Computed values

| compound | space group | system | theory | remark | result | measured |
|---|---|---|---|---|---|---|
| Ba2SbVO6 | Fm-3m, No. 225 | - | PBE+U | - | net moment 0.20 μB per atom | - |
| B2 NiAl | Pm-3m | (110) surface, 16.2 Å film | PBEsol | - | mean distance to the nearest neighbour 2.453 Å; distance between the film's outermost nuclei 14.33 Å; shortest distance between two atoms 2.390 Å | - |
| SiGeO4 | Cmmm, No. 65 | neutral O vacancy (next to 2 Ge and 1 Si), 24 atoms per supercell | PBE | - | mean outward shift of the defect site's first shell of neighbours -0.069 Å; largest shift of a host atom 0.168 Å | - |
| Hg2SeTe | Pmc21, No. 26 | - | PET-MAD-S 1.6 (machine-learned potential) | - | energy of formation -0.23 eV per atom | - |
| Sn2SSe | R-3m, No. 166 | - | r2SCAN | doubtful: it includes the strain energy of another functional's geometry | energy of formation -0.41 eV per atom | - |
| pyrite PtP2 | - | - | HSE06@PBE | - | calculated smallest direct gap 2.123 eV | - |
| Al5P2As2Sb | Imm2, No. 44 | (0 1 0) surface, 8.1 Å thin film | r2SCAN | - | electron affinity 4.18 eV | - |
| Cd2SSe | P4/mmm, No. 123 | (1 1 0) surface, 8.3 Å thin film | r2SCAN | - | ionization potential 5.28 eV | - |
| CuO | P42/mmc, No. 131 | (1 0 1) surface, 10.1 Å thin film | PBE | - | density of states within about 0.2 eV of the Fermi level 0.608 states/eV per atom | - |
| alpha-cristobalite SiO2 | P43212, No. 96 | (0 0 1) surface, 7.0 Å thin film | HSE06 | - | electron affinity 4.09 eV | SiO2 (phase not stated): electron affinity 0.9 eV |
| Rb2PdC2 | P-3m1, No. 164 | (11-20) surface, 5.3 Å thin film | PBE | - | ionization potential 1.09 eV | - |
| GaAs | - | (110) thin film, around 8 Å in thickness | HSE06@PBE | - | calculated smallest direct gap 1.968 eV | - |
| In3Al2As5 | Cm | Te substituting for As (site 2 of 5), 1 in 15 | r2SCAN | - | substitution energy 1.10 eV | - |
| Ti2PtAu | P4/mmm, No. 123 | neutral H in an interstitial position, 32 atoms per supercell | PBEsol | - | density of states within about 0.4 eV of the Fermi level 1.062 states/eV per atom | - |
| InAlN2 | P3m1, No. 156 | (11-20) surface, 8.2 Å thin film | LDA | - | mean distance to the nearest neighbour 1.905 Å; distance between the film's outermost nuclei 6.925 Å; shortest distance between two atoms 1.797 Å | - |
| beta-Ga2O3 | - | Sn substituting for Ga (4-fold site), x_Sn = 12.5% | TPSS | - | calculated widest gap near the Fermi level 1.368 eV; calculated gap between filled and empty levels 0.000 eV | undoped Ga2O3 (beta, monoclinic, C2/m): band gap 4.85 eV |
| Li2AuCd | Fm-3m | - | LDA | - | density of states within about 0.4 eV of the Fermi level 0.295 states/eV per atom | - |
| NbWS3Te | P3m1, No. 156 | neutral Cu in an interstitial position, pure-element reservoirs, 24-atom supercell | MACE-MPA-0 (machine-learned potential) | doubtful: it includes the strain energy of another functional's geometry | defect formation energy 0.71 eV | - |
| bcc Sr | - | (0 0 1) surface, 11.7 Å thin film | PET-OMat-S (machine-learned potential) | - | surface energy 0.29 J/m² | - |
| Mg2CdZn3O6 | P31m, No. 157 | - | WC | - | mean electron mass 0.20 electron masses | - |
| MnCoPd2 | Pmmm, No. 47 | (1 1 0) surface, 6.7 Å thin film | PBE | - | surface energy 1.45 J/m² | - |
| Co2AgCu | P1, No. 1 | - | PBEsol | - | lattice constant a 2.584 Å; lattice constant b 4.389 Å; lattice constant c 4.616 Å; density 9.742 g/cm³; mean distance to the nearest neighbour 2.463 Å; mean distance from Co to its 12 nearest neighbours 2.582 Å | - |
| ZnNi2O4 spinel | - | - | rSCAN | - | volume 9.8 Å³ per atom | - |
| LaNiSi | I41md, No. 109 | neutral interstitial La, pure-element reservoirs, 30-atom supercell | PET-OMat-S (machine-learned potential) | - | defect formation energy 2.71 eV | - |